Computed values

formula & symmetry & system & method & remark & result & observed \\
\hline
SnSb2Te4 & R-3m, #166 & -2.4% equibiaxial strain in (0001) & LDA & without LO-TO splitting & highest-frequency Γ mode without LO–TO splitting 172 cm^-1 & unstrained SnSb2Te4 (R-3m): highest zone-centre phonon 160.9 cm⁻¹ (Raman scattering) \\
LiAuAt2 & P3m1 & - & HISS+SOC & - & theoretical band gap 0.39 eV & - \\
TiZrMo2Si2 & I4mm & - & N12 & - & electronic density of states near the Fermi level (within about 0.2 eV) 0.578 states/eV per atom & - \\
CsVCl6 & C2/m & - & PET-OMat-S (machine-learned potential) & - & cell volume per atom 34.0 Å³ per atom & - \\
SiGe & I213 & on the lattice of SiSn & TM & - & electronic density of states near the Fermi level (within about 0.4 eV) 0.163 states/eV per atom & - \\
B4Al2N3P3 & C222, #21 & - & MACE-MPA-0 (machine-learned potential) & doubtful: it relaxed to a cell whose proportions differ from the given one's by over 8% & enthalpy of formation -0.33 eV atom⁻¹ & - \\
GePTe3 & R-3, #148 & - & rVV10 & - & Voigt–Reuss–Hill shear modulus 11.61 GPa; Young's modulus (Voigt–Reuss–Hill average) 29.12 GPa; single-crystal elastic constant C11 58.05 GPa; single-crystal elastic constant C12 20.41 GPa; single-crystal elastic constant C13 9.75 GPa; single-crystal elastic constant C33 17.31 GPa & - \\
Cu2SiS3 & Imm2, #44 & with the lattice vectors of Cu2GeS3 & HSE06 & - & theoretical minimum vertical band gap 1.082 eV & unstrained Cu2SiS3 (Cc): band gap 2.56 eV (powder) \\
Ge3C & P3m1, #156 & - & PBEsol & - & enthalpy of formation 0.56 eV atom⁻¹ & - \\
ScGeSbS4 & R3m, #160 & - & HSE06 & - & theoretical minimum vertical band gap 0.896 eV; reciprocal of the direction-averaged inverse hole effective mass 0.601 m_0 & - \\
Ta5MoN6 & Imm2 & - & r²SCAN & - & bulk resistivity at room temperature 21.2 micro-ohm cm & - \\
InAlGa2O6 & Cm, #8 & - & HSE06 & without LO-TO splitting & highest-frequency Γ mode without LO–TO splitting 760 cm^-1 & - \\